Relaxed structures from a DFT study of Br on O's site in LiTaO3 (R3c)

They can include metastable forms and reference structures, such as a clean host or a free molecule. Learned potentials proposed many of the starting structures, and made any amorphous part.

A periodic cell (BrLi16O47Ta16, charge +1), relaxed in r2SCAN with forces of up to 0.57 eV/Å left:
80
Lattice="5.1374 -8.8982 0 -5.1374 -8.8982 0 -5.1374 -2.9661 -9.201" pbc="T T T"
Li -5.129 -11.863 -9.173
Li -2.622 -16.311 -9.145
Li -2.535 -7.423 -9.121
Ta -5.134 -14.822 -8.491
Ta -7.692 -10.389 -8.495
Ta -2.535 -10.404 -8.475
Ta -5.149 -6.049 -8.542
O -1.482 -11.796 -7.647
O -4.29 -4.532 -7.623
O -4.184 -19.554 -7.513
O -4.104 -16.16 -7.546
O -6.756 -15.071 -7.504
O -1.62 -15.04 -7.508
O -4.487 -13.306 -7.529
O -6.672 -11.717 -7.543
O -4.165 -10.601 -7.485
O -7.061 -8.871 -7.493
O -1.908 -8.837 -7.544
O -4.126 -7.282 -7.525
Li -5.061 -17.805 -7.068
Li -7.538 -13.415 -6.867
Li -2.585 -13.361 -6.886
Li -5.106 -8.907 -6.832
Ta 0.155 -12.209 -6.402
Ta -2.59 -16.328 -6.181
Ta -5.156 -11.861 -6.205
Ta -2.545 -7.419 -6.145
O -0.978 -13.279 -5.29
Br -1.064 -10.349 -5.267
O -3.617 -17.625 -5.203
O -3.225 -14.801 -5.213
O -6.179 -13.183 -5.248
O -3.528 -12.167 -5.232
O -5.739 -10.34 -5.194
O -3.609 -8.7 -5.203
O -6.082 -7.613 -5.2
O -3.22 -5.871 -5.229
O -3.5 -3.178 -5.231
O -0.936 -7.523 -5.102
Li -5.138 -14.727 -4.604
Li 2.522 -10.393 -4.58
Li -5.12 -5.953 -4.534
Li -3.167 -10.509 -4.434
Ta -2.565 -13.375 -3.882
Ta -5.191 -8.822 -3.862
Ta -2.551 -4.459 -3.866
Ta 0.074 -8.723 -3.729
O -1.66 -17.968 -2.887
O -1.538 -14.667 -2.925
O -4.204 -13.529 -2.901
O 0.93 -13.531 -2.917
O -1.965 -11.817 -2.925
O -4.142 -10.16 -2.903
O 1.007 -10.176 -2.914
O -4.472 -7.333 -2.915
O -1.531 -5.762 -2.914
O -1.926 -2.899 -2.94
O -1.543 -9.01 -2.76
O 0.81 -7.26 -2.849
Li -5.123 -11.808 -2.314
Li 0.004 -11.824 -2.31
Li -2.475 -16.276 -2.17
Li -2.564 -7.389 -2.244
Ta 0.017 -14.792 -1.579
Ta -2.564 -10.387 -1.569
Ta 2.573 -10.387 -1.569
Ta 0.036 -5.905 -1.548
O -3.584 -11.739 -0.667
O -1.008 -16.129 -0.649
O -0.645 -13.291 -0.618
O 1.564 -11.708 -0.627
O -0.93 -10.601 -0.596
O -3.216 -8.849 -0.616
O 1.928 -8.841 -0.619
O -0.977 -7.233 -0.614
O -3.489 -6.133 -0.592
O 1.646 -6.116 -0.56
O -0.708 -4.398 -0.625
O -0.918 -1.703 -0.623
Li -5.16 -8.88 -0.14

A periodic cell (BrLi16O47Ta16, charge +3), relaxed in r2SCAN with forces of up to 0.23 eV/Å left:
80
Lattice="5.1374 -8.8982 0 -5.1374 -8.8982 0 -5.1374 -2.9661 -9.201" pbc="T T T"
Li -2.61 -16.297 -9.156
Ta -2.601 -10.609 -8.587
Ta -5.123 -14.832 -8.511
Ta -7.679 -10.367 -8.503
Ta -5.12 -6.07 -8.546
O -1.464 -11.879 -7.698
O -4.031 -16.121 -7.583
O -6.677 -11.717 -7.56
O -4.229 -4.567 -7.585
O -4.183 -19.556 -7.496
O -6.736 -15.22 -7.492
O -1.559 -15.04 -7.475
O -4.536 -13.31 -7.541
O -7.047 -8.882 -7.465
O -4.045 -7.321 -7.539
O -4.129 -10.602 -7.444
Li -4.838 -17.765 -7.115
Li -7.475 -13.434 -6.966
O -1.633 -9.237 -6.994
Li -2.602 -13.376 -6.867
Li -5.078 -8.922 -6.832
Ta 0.19 -12.197 -6.437
Ta -2.564 -16.304 -6.188
Ta -5.198 -11.859 -6.208
Ta -2.607 -7.331 -6.059
Br -1.344 -10.26 -5.504
O -3.686 -17.611 -5.275
O -6.23 -13.198 -5.274
O -0.98 -13.177 -5.283
O -3.198 -14.793 -5.198
O -3.581 -12.214 -5.24
O -5.725 -10.339 -5.169
O -3.629 -8.677 -5.167
O -6.088 -7.597 -5.169
O -3.287 -5.852 -5.165
O -3.538 -3.15 -5.19
O -0.972 -7.491 -5.035
Li 2.473 -10.354 -4.654
Li -5.131 -14.69 -4.629
Li -0.047 -14.794 -4.491
Li -3.361 -10.562 -4.436
Ta -2.561 -13.349 -3.899
Ta -5.216 -8.797 -3.835
Ta 0.082 -8.674 -3.752
Ta -2.545 -4.44 -3.848
O -1.937 -11.691 -3.089
O 1.003 -10.185 -2.99
O -1.508 -14.62 -2.932
O 0.956 -13.518 -2.871
O -4.184 -10.139 -2.867
O -4.485 -7.328 -2.869
O -1.502 -5.721 -2.888
O -1.874 -2.888 -2.939
O -1.688 -17.933 -2.848
O -4.152 -13.531 -2.846
O -1.529 -9.012 -2.792
O 0.836 -7.285 -2.805
Li -0.018 -11.804 -2.356
Li -2.435 -16.213 -2.255
Li -5.082 -11.817 -2.277
Li -2.547 -7.372 -2.268
Ta 0.026 -14.775 -1.564
Ta 2.594 -10.46 -1.641
Ta -2.569 -10.345 -1.611
Ta 0.067 -5.912 -1.523
O -3.588 -11.717 -0.696
O 1.541 -11.712 -0.665
O -1.038 -16.092 -0.597
O -0.68 -13.296 -0.607
O -0.963 -10.632 -0.599
O 1.86 -8.908 -0.601
O -3.2 -8.831 -0.63
O -0.971 -7.234 -0.604
O -3.493 -6.115 -0.558
O -0.684 -4.422 -0.59
O -0.942 -1.736 -0.611
O 1.676 -6.114 -0.466
Li -5.15 -8.885 -0.233
Li -2.558 -13.258 -0.043
Li -0.091 -8.957 -0.005

A periodic cell (BrLi16O47Ta16, charge +2, atomic moments summing to 0.8 μB), relaxed in r2SCAN with forces of up to 0.22 eV/Å left:
80
Lattice="5.1374 -8.8982 0 -5.1374 -8.8982 0 -5.1374 -2.9661 -9.201" pbc="T T T"
Li -2.619 -16.306 -9.157
Li -7.687 -16.25 -9.194
Li -5.163 -11.891 -9.187
Ta -5.129 -14.825 -8.499
Ta -2.564 -10.506 -8.517
Ta -7.687 -10.38 -8.493
Ta -5.139 -6.066 -8.548
O -1.474 -11.841 -7.673
O -4.067 -16.138 -7.561
O -4.261 -4.55 -7.601
O -4.186 -19.552 -7.499
O -6.752 -15.138 -7.501
O -1.586 -15.04 -7.491
O -4.51 -13.31 -7.527
O -6.682 -11.722 -7.543
O -4.158 -10.615 -7.474
O -7.053 -8.877 -7.475
O -4.08 -7.301 -7.536
O -1.796 -8.987 -7.362
Li -4.971 -17.78 -7.128
Li -7.512 -13.433 -6.912
Li -2.594 -13.367 -6.874
Li -5.088 -8.918 -6.84
Ta 0.172 -12.197 -6.417
Ta -2.58 -16.319 -6.184
Ta -5.181 -11.862 -6.2
Ta -2.571 -7.387 -6.104
Br -1.183 -10.313 -5.359
O -6.202 -13.192 -5.252
O -0.978 -13.231 -5.289
O -3.644 -17.616 -5.226
O -3.213 -14.795 -5.205
O -3.555 -12.184 -5.23
O -5.737 -10.338 -5.185
O -3.624 -8.692 -5.189
O -6.084 -7.601 -5.183
O -3.243 -5.866 -5.198
O -3.523 -3.166 -5.205
O -0.948 -7.509 -5.07
Li -5.136 -14.708 -4.621
Li 2.496 -10.377 -4.609
Li -0.007 -14.823 -4.511
Li -3.256 -10.525 -4.448
Ta -2.565 -13.366 -3.891
Ta -5.203 -8.81 -3.852
Ta -2.548 -4.45 -3.853
Ta 0.079 -8.694 -3.738
O -1.945 -11.763 -2.993
O -1.674 -17.957 -2.874
O -1.527 -14.646 -2.925
O -4.176 -13.531 -2.869
O 0.941 -13.532 -2.894
O 0.999 -10.181 -2.949
O -4.157 -10.147 -2.888
O -4.479 -7.33 -2.896
O -1.515 -5.741 -2.893
O -1.909 -2.894 -2.934
O -1.535 -9.003 -2.769
O 0.826 -7.273 -2.813
Li -5.106 -11.809 -2.302
Li -0.001 -11.823 -2.332
Li -2.557 -7.375 -2.263
Li -2.448 -16.259 -2.208
Ta 0.018 -14.79 -1.57
Ta -2.565 -10.362 -1.591
Ta 2.579 -10.417 -1.599
Ta 0.055 -5.913 -1.531
O -3.584 -11.724 -0.683
O -1.025 -16.124 -0.64
O -0.662 -13.298 -0.606
O 1.551 -11.711 -0.645
O -0.945 -10.612 -0.592
O 1.906 -8.867 -0.612
O -3.209 -8.842 -0.617
O -0.972 -7.231 -0.598
O -3.494 -6.129 -0.57
O -0.694 -4.412 -0.606
O -0.929 -1.721 -0.617
O 1.665 -6.105 -0.496
Li -5.16 -8.885 -0.206

A periodic cell (BrLi16O47Ta16, charge +5), relaxed in r2SCAN with forces of up to 0.22 eV/Å left:
80
Lattice="5.1374 -8.8982 0 -5.1374 -8.8982 0 -5.1374 -2.9661 -9.201" pbc="T T T"
Li -7.665 -16.275 -9.192
Li -2.68 -16.312 -9.19
Li -5.12 -11.887 -9.171
Ta -5.164 -6.053 -8.588
Ta -5.144 -14.796 -8.455
Ta -7.654 -10.351 -8.526
Ta -2.608 -10.35 -8.506
O -4.236 -4.504 -7.63
O -4.244 -19.397 -7.469
O -4.08 -16.078 -7.49
O -1.613 -11.765 -7.489
O -6.771 -11.686 -7.488
O -4.243 -10.602 -7.515
O -7.047 -8.823 -7.5
O -4.116 -7.278 -7.548
O -6.734 -15.094 -7.441
O -1.551 -14.953 -7.439
O -4.566 -13.299 -7.44
O -1.919 -8.918 -7.449
Li -5.128 -17.654 -7.093
Li -7.505 -13.431 -6.889
Li -2.688 -13.357 -6.925
Li -5.119 -8.909 -6.907
Ta 0.096 -12.035 -6.763
Ta -2.517 -16.342 -6.21
Ta -5.182 -11.772 -6.18
Ta -2.654 -7.443 -6.188
Li -5.193 -14.769 -5.5
O -3.206 -14.737 -5.251
O -3.623 -17.592 -5.205
O -6.254 -13.132 -5.25
O -3.575 -12.074 -5.175
O -5.847 -10.28 -5.206
O -3.613 -8.756 -5.206
O -0.931 -7.658 -5.23
O -6.064 -7.549 -5.166
O -3.214 -5.88 -5.207
O -0.907 -12.961 -5.15
O 1.389 -11.913 -5.129
Li 0.016 -14.796 -4.493
Li 2.567 -10.32 -4.544
Li -2.873 -10.387 -4.42
Br -0.163 -11.552 -4.059
Ta -2.776 -13.44 -3.884
Ta -5.186 -8.857 -3.901
Ta 0.055 -8.551 -3.823
Ta -2.468 -4.565 -3.818
O -1.978 -11.746 -3.054
O 0.966 -10.142 -3.001
O -1.566 -9.11 -2.96
O -1.656 -18.008 -2.867
O -1.579 -14.574 -2.918
O 0.995 -13.654 -2.865
O -4.141 -10.14 -2.881
O -1.537 -5.864 -2.862
O -1.994 -2.931 -2.921
O -4.283 -13.466 -2.807
O -4.544 -7.407 -2.825
O 0.812 -7.245 -2.808
Li -5.157 -11.752 -2.388
Li -2.618 -7.453 -2.309
Li -2.453 -16.289 -2.223
Li 0.178 -12.068 -1.83
Ta -0.016 -14.824 -1.56
Ta -2.553 -10.357 -1.569
Ta 2.595 -10.383 -1.55
Ta 0 -5.906 -1.514
Li -5.122 -8.859 -0.971
O -3.569 -11.715 -0.678
O -1.063 -16.157 -0.633
O -0.632 -13.29 -0.582
O 1.559 -11.692 -0.601
O -0.91 -10.613 -0.623
O 1.906 -8.864 -0.604
O -3.187 -8.824 -0.634
O -0.98 -7.258 -0.572
O -0.758 -4.415 -0.576
O -0.906 -1.682 -0.611
O -3.529 -6.143 -0.549
O 1.624 -6.085 -0.526

A periodic cell (BrLi16O47Ta16, charge +4, atomic moments summing to 0.9 μB), relaxed in r2SCAN with forces of up to 0.38 eV/Å left:
80
Lattice="5.1374 -8.8982 0 -5.1374 -8.8982 0 -5.1374 -2.9661 -9.201" pbc="T T T"
Li -2.627 -16.301 -9.154
Li -5.247 -11.943 -9.19
Ta -2.692 -10.498 -8.669
Ta -5.12 -14.83 -8.51
Ta -7.672 -10.363 -8.51
Ta -5.136 -6.065 -8.54
O -4.037 -16.113 -7.569
O -1.518 -11.861 -7.624
O -4.227 -4.564 -7.562
O -4.187 -19.557 -7.498
O -6.741 -15.216 -7.492
O -1.565 -15.031 -7.454
O -4.548 -13.302 -7.535
O -6.686 -11.712 -7.546
O -7.046 -8.878 -7.469
O -4.059 -7.319 -7.535
O -4.139 -10.588 -7.441
Li -4.849 -17.764 -7.145
O -1.674 -9.19 -7.092
Li -7.448 -13.447 -6.988
Li -2.632 -13.393 -6.844
Li -5.092 -8.92 -6.809
Ta 0.273 -12.179 -6.399
Ta -2.56 -16.31 -6.194
Ta -5.203 -11.862 -6.202
Ta -2.621 -7.321 -6.069
Br -1.468 -10.312 -5.685
O -3.687 -17.639 -5.277
O -6.216 -13.211 -5.256
O -3.184 -14.798 -5.192
O -0.954 -13.106 -5.249
O -3.58 -12.214 -5.234
O -5.718 -10.342 -5.159
O -3.623 -8.676 -5.166
O -6.09 -7.6 -5.165
O -3.287 -5.837 -5.164
O -3.474 -3.125 -5.162
O -0.973 -7.564 -5.068
Li -5.127 -14.726 -4.674
Li -2.609 -19.237 -4.639
Li -0.048 -14.79 -4.488
Li -3.359 -10.59 -4.398
Ta -2.564 -13.353 -3.893
Ta -5.215 -8.801 -3.83
Ta 0.104 -8.702 -3.763
Ta -2.542 -4.443 -3.843
O -1.971 -11.704 -3.062
O 1.014 -10.202 -2.973
O -1.508 -14.615 -2.926
O -4.172 -13.542 -2.858
O 0.966 -13.516 -2.864
O -1.545 -9.067 -2.863
O -4.492 -7.323 -2.872
O -1.517 -5.761 -2.897
O -1.859 -2.903 -2.901
O -1.691 -17.945 -2.849
O -4.2 -10.132 -2.835
O 0.816 -7.306 -2.803
Li -2.429 -16.221 -2.318
Li -5.073 -11.82 -2.278
Li -0.029 -11.813 -2.35
Li -2.561 -7.418 -2.296
Ta 0.024 -14.779 -1.56
Ta 2.601 -10.466 -1.631
Ta -2.573 -10.359 -1.606
Ta 0.006 -5.897 -1.571
O -3.605 -11.707 -0.677
O -1.049 -16.105 -0.601
O -0.672 -13.3 -0.597
O 1.55 -11.702 -0.647
O -0.961 -10.638 -0.607
O 1.84 -8.884 -0.596
O -3.17 -8.82 -0.638
O -0.96 -7.237 -0.605
O -3.496 -6.12 -0.553
O -0.702 -4.407 -0.595
O 1.659 -6.067 -0.5
O -0.956 -1.679 -0.546
Li -5.113 -8.858 -0.281
Li -2.554 -13.225 -0.052

A periodic cell (BrLi16O47Ta16, charge +5), relaxed in r2SCAN with forces of up to 0.17 eV/Å left:
80
Lattice="5.1374 -8.8982 0 -5.1374 -8.8982 0 -5.1374 -2.9661 -9.201" pbc="T T T"
Li -5.116 -11.908 -9.078
Ta -5.123 -6.044 -8.595
Ta -5.138 -14.795 -8.467
Ta -2.59 -10.503 -8.46
Ta -7.593 -10.403 -8.525
Li -5.151 -17.589 -8.426
O -4.037 -16.11 -7.55
O -4.502 -13.303 -7.467
O -6.702 -11.733 -7.471
O -4.211 -10.629 -7.451
O -4.154 -7.35 -7.474
O -4.276 -4.617 -7.469
O -6.705 -15.167 -7.405
O -1.559 -14.952 -7.406
O -1.503 -11.7 -7.358
O -1.836 -8.963 -7.396
O -7.118 -8.888 -7.438
O -4.212 -19.546 -7.336
Li -7.5 -13.445 -6.86
Li -2.633 -13.274 -6.824
Li -5.18 -8.988 -6.844
Ta -2.466 -16.186 -6.271
Ta 0.117 -12.29 -6.324
Br -0.001 -9.299 -6.238
Ta -2.714 -7.477 -6.2
Ta -5.158 -11.868 -6.15
O -1.004 -13.26 -5.167
O -6.178 -13.216 -5.203
O -3.518 -12.132 -5.157
O -5.807 -10.367 -5.151
O -3.588 -8.811 -5.164
O -6.098 -7.668 -5.164
O -3.67 -17.774 -5.147
O -3.254 -14.85 -5.149
O -0.873 -7.874 -5.124
O -3.165 -5.98 -5.14
O -3.56 -3.214 -5.124
Li -5.173 -14.853 -4.976
Li -2.572 -1.601 -4.569
Li -5.136 -6.01 -4.544
Li -2.824 -10.457 -4.39
Ta -2.6 -13.362 -3.852
Ta -5.191 -8.94 -3.861
Ta -2.51 -4.508 -3.837
Ta 0.071 -8.786 -3.495
O -1.581 -14.696 -2.892
O 0.954 -13.583 -2.883
O -1.937 -11.801 -2.929
O -4.496 -7.407 -2.89
O -1.514 -5.834 -2.863
O -1.897 -2.955 -2.873
O -1.656 -18.029 -2.831
O -4.195 -13.548 -2.778
O 0.976 -10.283 -2.849
O -4.13 -10.211 -2.847
O -1.633 -9.1 -2.811
O 0.829 -7.37 -2.67
Li -5.114 -11.834 -2.459
Li -0.012 -11.916 -2.263
Li -2.599 -7.418 -2.317
Li -2.429 -16.332 -2.146
Ta -0.005 -14.843 -1.706
Ta 2.604 -10.475 -1.546
Ta -2.583 -10.422 -1.522
Ta 0.047 -5.874 -1.51
O -1.025 -16.095 -0.554
O -0.589 -13.349 -0.562
O -3.56 -11.806 -0.59
O 1.575 -11.73 -0.585
O -0.934 -10.61 -0.561
O -0.991 -7.278 -0.561
Li -5.151 -8.858 -0.496
O -3.228 -8.915 -0.523
O 1.975 -8.92 -0.524
O -3.596 -6.216 -0.492
O -0.763 -4.461 -0.501
O -0.881 -1.725 -0.549
O 1.613 -6.135 -0.438
Li -2.485 -13.392 -0.075
Li 2.434 -13.411 -0.036

A periodic cell (BrLi16O47Ta16, charge +3), relaxed in r2SCAN with forces of up to 0.24 eV/Å left:
80
Lattice="5.1374 -8.8982 0 -5.1374 -8.8982 0 -5.1374 -2.9661 -9.201" pbc="T T T"
Li -2.627 -16.284 -9.136
Ta -2.635 -10.607 -8.583
Ta -5.139 -14.81 -8.489
Ta -7.679 -10.37 -8.493
Ta -5.151 -6.068 -8.523
Li -4.973 -17.799 -7.684
O -1.49 -11.868 -7.687
O -4.069 -16.126 -7.56
O -4.248 -4.565 -7.571
O -4.196 -19.556 -7.497
O -6.754 -15.193 -7.463
O -1.584 -15.042 -7.464
O -4.544 -13.301 -7.51
O -6.686 -11.717 -7.547
O -4.063 -7.312 -7.521
O -4.155 -10.586 -7.426
O -7.065 -8.88 -7.449
Li -7.494 -13.422 -6.965
O -1.651 -9.206 -7.014
Li -2.608 -13.381 -6.859
Li -5.095 -8.898 -6.825
Ta 0.171 -12.184 -6.436
Ta -2.616 -16.328 -6.169
Ta -5.208 -11.836 -6.183
Ta -2.621 -7.317 -6.043
Br -1.315 -10.216 -5.535
O -6.245 -13.182 -5.252
O -1.005 -13.158 -5.276
O -3.664 -17.608 -5.194
O -3.22 -14.78 -5.196
O -3.597 -12.174 -5.21
O -5.779 -10.327 -5.157
O -3.646 -8.674 -5.158
O -6.116 -7.591 -5.156
O -3.562 -3.143 -5.179
O -3.314 -5.844 -5.144
O -1 -7.476 -5.001
Li 2.452 -10.355 -4.661
Li -5.153 -14.686 -4.626
Li -0.078 -14.798 -4.51
Li -3.28 -10.537 -4.378
Ta -2.585 -13.341 -3.898
Ta -5.238 -8.799 -3.838
Ta -2.564 -4.43 -3.842
Ta 0.064 -8.671 -3.738
O -1.963 -11.696 -3.061
O 0.978 -10.183 -2.959
O -1.533 -14.612 -2.92
O 0.933 -13.499 -2.851
O -4.201 -10.136 -2.859
O -4.508 -7.325 -2.857
O -1.532 -5.713 -2.873
O -1.895 -2.885 -2.921
O -1.694 -17.927 -2.814
O -4.177 -13.528 -2.839
O -1.554 -9.027 -2.788
O 0.808 -7.28 -2.784
Li -2.453 -16.207 -2.261
Li -5.099 -11.809 -2.263
Li -0.04 -11.786 -2.341
Li -2.557 -7.384 -2.283
Ta 0.006 -14.765 -1.58
Ta 2.574 -10.458 -1.63
Ta -2.597 -10.349 -1.593
Ta 0.045 -5.897 -1.518
O -3.614 -11.719 -0.685
O -1.057 -16.073 -0.567
O 1.521 -11.705 -0.64
O -0.984 -10.635 -0.581
O 1.826 -8.906 -0.588
O -3.217 -8.827 -0.617
O -0.999 -7.228 -0.602
O -0.71 -4.416 -0.576
O -0.965 -1.732 -0.592
O -0.693 -13.321 -0.55
O -3.548 -6.107 -0.505
O 1.648 -6.108 -0.454
Li -5.175 -8.878 -0.259
Li -2.583 -13.258 -0.046
Li -0.116 -8.954 -0.004

A periodic cell (BrLi16O47Ta16, charge +1), relaxed in r2SCAN with forces of up to 0.51 eV/Å left:
80
Lattice="5.1374 -8.8982 0 -5.1374 -8.8982 0 -5.1374 -2.9661 -9.201" pbc="T T T"
Li -5.147 -11.873 -9.174
Li -2.627 -16.308 -9.134
Li -2.556 -7.426 -9.106
Ta -5.143 -14.81 -8.483
Ta -7.684 -10.397 -8.497
Ta -2.571 -10.418 -8.481
Ta -5.164 -6.055 -8.528
O -1.507 -11.795 -7.641
O -1.94 -8.833 -7.559
O -4.301 -4.535 -7.62
O -4.191 -19.571 -7.54
Li -5.129 -17.841 -7.519
O -4.122 -16.165 -7.538
O -6.761 -15.066 -7.49
O -1.634 -15.048 -7.503
O -4.493 -13.302 -7.516
O -6.68 -11.725 -7.537
O -4.189 -10.595 -7.477
O -7.077 -8.877 -7.483
O -4.135 -7.278 -7.517
Li -7.556 -13.415 -6.86
Li -2.586 -13.374 -6.879
Li -5.122 -8.89 -6.815
Ta 0.144 -12.203 -6.404
Ta -2.619 -16.345 -6.167
Ta -5.167 -11.855 -6.189
Ta -2.541 -7.423 -6.134
O -0.992 -13.271 -5.288
Br -1.043 -10.313 -5.308
O -3.235 -14.792 -5.216
O -6.185 -13.179 -5.235
O -3.538 -12.148 -5.217
O -5.763 -10.335 -5.186
O -3.615 -8.701 -5.197
O -6.091 -7.615 -5.199
O -3.232 -5.87 -5.224
O -3.512 -3.179 -5.233
O -3.591 -17.62 -5.142
O -0.957 -7.5 -5.066
Li -5.145 -14.722 -4.597
Li 2.499 -10.393 -4.572
Li -5.131 -5.966 -4.556
Li -3.118 -10.499 -4.404
Ta -2.576 -13.37 -3.886
Ta -5.2 -8.826 -3.863
Ta -2.566 -4.461 -3.865
Ta 0.065 -8.72 -3.722
O -1.661 -17.966 -2.869
O -1.555 -14.666 -2.919
O -4.214 -13.529 -2.9
O 0.914 -13.523 -2.908
O -1.967 -11.813 -2.932
O -4.153 -10.163 -2.899
O 0.993 -10.178 -2.898
O -4.482 -7.332 -2.91
O -1.552 -5.758 -2.904
O -1.942 -2.898 -2.932
O -1.558 -9.024 -2.765
O 0.796 -7.255 -2.84
Li -5.136 -11.808 -2.31
Li -0.014 -11.808 -2.31
Li -2.574 -7.407 -2.255
Li -2.491 -16.276 -2.174
Ta 0.004 -14.789 -1.589
Ta -2.58 -10.395 -1.569
Ta 2.567 -10.395 -1.565
Ta 0.021 -5.899 -1.548
O -3.594 -11.744 -0.665
O -1.013 -16.114 -0.621
O -0.652 -13.308 -0.586
O 1.556 -11.707 -0.614
O -0.939 -10.609 -0.594
O -3.218 -8.85 -0.621
O 1.911 -8.841 -0.617
O -0.992 -7.236 -0.614
O -3.521 -6.131 -0.561
O 1.627 -6.117 -0.559
O -0.722 -4.396 -0.621
O -0.927 -1.701 -0.613
Li -5.162 -8.875 -0.144

A periodic cell (BrLi38O113Ta38, charge +1), relaxed in r2SCAN:
190
Lattice="7.706 10.3812 4.6005 12.8434 -1.483 -4.6005 -5.1374 11.8642 -4.6005" pbc="T T T"
O 6.215 10.438 -7.652
O 8.547 8.782 -7.642
O 8.645 11.567 -7.539
Li 7.782 13.326 -7.089
Li 10.441 8.837 -6.872
Li 5.115 8.879 -6.889
Ta 7.855 10.019 -6.422
Ta 10.276 5.917 -6.175
Ta 2.546 10.356 -6.217
Ta 10.262 14.832 -6.175
O 6.737 8.953 -5.296
O 9.353 10.155 -5.263
Br 6.657 11.892 -5.272
O 12.209 3.018 -5.216
O 9.285 4.598 -5.207
O 6.805 5.714 -5.227
O 11.924 5.728 -5.215
O 4.501 7.439 -5.217
O 9.631 7.459 -5.233
O 1.55 9.056 -5.225
O 11.84 9.059 -5.229
O 4.184 10.078 -5.243
O -0.923 10.187 -5.207
O 1.973 11.906 -5.207
O 12.183 11.914 -5.209
O 9.227 13.539 -5.189
O 4.106 13.551 -5.213
O 11.912 14.608 -5.227
O 9.624 16.373 -5.22
O 11.841 17.955 -5.226
O 6.78 14.732 -5.11
Li 12.856 7.421 -4.566
Li 0.007 11.86 -4.566
Li 10.218 11.866 -4.584
Li 12.789 16.289 -4.574
Li 7.714 16.422 -4.556
Li 10.284 2.942 -4.546
Li 2.589 7.441 -4.542
Li 7.725 7.363 -4.527
Li 4.548 11.738 -4.467
Ta 15.388 17.637 -3.996
Ta 10.308 -0.025 -3.892
Ta 7.722 4.439 -3.861
Ta 12.843 4.465 -3.878
Ta 0.021 8.927 -3.852
Ta 5.152 8.871 -3.883
Ta 10.276 8.893 -3.872
Ta -2.55 13.321 -3.891
Ta 12.847 13.341 -3.871
Ta 2.51 13.393 -3.891
Ta 10.274 17.792 -3.879
Ta 7.789 13.564 -3.718
O 10.924 1.548 -2.958
O 16.422 16.416 -2.953
O 8.677 -0.223 -2.901
O 5.793 1.533 -2.914
O 3.573 3.125 -2.921
O 8.723 3.137 -2.898
O 13.853 3.13 -2.93
O 6.059 4.243 -2.919
O 11.209 4.246 -2.904
O 3.236 5.979 -2.9
O 8.359 5.985 -2.921
O 13.493 5.993 -2.924
O 1.018 7.59 -2.912
O 6.157 7.562 -2.926
O 11.277 7.581 -2.926
O -1.627 8.677 -2.909
O 3.512 8.679 -2.925
O 8.622 8.701 -2.931
O 13.767 8.701 -2.93
O 5.736 10.425 -2.912
O 10.896 10.445 -2.934
O 16.065 10.435 -2.917
O 0.67 10.457 -2.914
O -1.54 12.009 -2.928
O 13.854 12.025 -2.916
O 3.563 12.08 -2.908
O 8.711 12.093 -2.91
O 16.343 13.147 -2.904
O 0.897 13.176 -2.912
O 11.209 13.159 -2.905
O -1.96 14.857 -2.9
O 3.246 14.89 -2.93
O 13.499 14.88 -2.934
O 1.01 16.456 -2.939
O 6.18 16.501 -2.904
O 11.3 16.488 -2.926
O 3.497 17.583 -2.927
O 8.633 17.645 -2.901
O 13.797 17.587 -2.938
O 10.925 19.336 -2.945
O 6.154 13.26 -2.77
O 8.508 15.023 -2.842
Li 7.742 1.485 -2.263
Li 0.012 5.946 -2.258
Li 5.153 5.934 -2.255
Li 10.281 5.935 -2.258
Li 15.417 5.934 -2.268
Li 2.597 10.402 -2.257
Li 7.708 10.409 -2.292
Li 12.842 10.385 -2.274
Li -0.037 14.85 -2.251
Li 7.697 19.308 -2.264
Li 15.413 14.804 -2.238
Li 5.16 14.879 -2.232
Li 10.368 14.868 -2.199
Ta 0.016 2.983 -1.587
Ta 5.119 2.975 -1.595
Ta 10.306 2.978 -1.551
Ta 2.58 7.418 -1.567
Ta 7.716 7.42 -1.57
Ta 12.858 7.434 -1.581
Ta 17.988 7.403 -1.586
Ta 0.007 11.879 -1.556
Ta 5.155 11.896 -1.571
Ta 10.281 11.883 -1.573
Ta 15.425 11.857 -1.567
Ta 2.588 16.252 -1.619
Ta 12.873 16.309 -1.578
Ta 5.145 20.741 -1.584
Ta 7.716 16.397 -1.513
O 1.871 17.799 -0.662
O 4.136 19.375 -0.692
O 1.928 0.035 -0.641
O 4.139 1.635 -0.625
O 1.645 2.751 -0.604
O 6.771 2.779 -0.612
O 4.485 4.497 -0.62
O 9.635 4.516 -0.625
O 1.571 6.1 -0.616
O 6.704 6.098 -0.623
O 11.839 6.117 -0.628
O 4.225 7.212 -0.61
O 9.359 7.219 -0.614
O 14.497 7.214 -0.626
O 17.348 8.942 -0.636
O 1.939 8.959 -0.622
O 7.068 8.951 -0.623
O 12.204 8.967 -0.635
O 14.418 10.54 -0.614
O 4.141 10.574 -0.613
O 9.279 10.555 -0.63
O 19.555 10.55 -0.645
O 17.069 11.632 -0.616
O 1.652 11.674 -0.613
O 6.792 11.659 -0.615
O 11.932 11.672 -0.62
O 4.493 13.411 -0.599
O 9.638 13.419 -0.616
O 14.783 13.392 -0.61
O 1.57 14.976 -0.631
O 6.727 15.04 -0.599
O 11.845 14.995 -0.629
O 4.217 16.11 -0.624
O 9.364 16.166 -0.561
O 7.041 17.901 -0.598
O 1.669 20.519 -0.645
Li 2.561 4.448 0.046
Li 7.715 4.479 0.006
Li 5.145 8.909 0.027
Li 10.284 8.906 0.031
Li 15.427 8.896 0.012
Li 7.711 13.361 0.042
Li 12.859 13.36 0.028
Li 5.155 17.792 0.049
Li 2.579 13.347 0.06
Ta 5.138 5.926 0.723
Ta 10.286 5.936 0.724
Ta 2.583 10.388 0.723
Ta 7.716 10.387 0.718
Ta 12.841 10.398 0.715
Ta 5.14 14.833 0.735
Ta 10.283 14.852 0.729
O 3.494 5.715 1.691
O 5.788 7.455 1.674
O 10.939 7.474 1.664
O 3.582 9.058 1.674
O 8.724 9.064 1.667
O 13.85 9.062 1.674
O 6.076 10.171 1.684
O 11.206 10.17 1.676
O 8.361 11.919 1.676
O 6.154 13.512 1.672
O 8.638 14.637 1.686
O 5.797 16.364 1.688
Li 7.719 7.418 2.264
Li 5.151 11.863 2.329
Li 10.275 11.852 2.327
Li 7.687 10.379 4.444
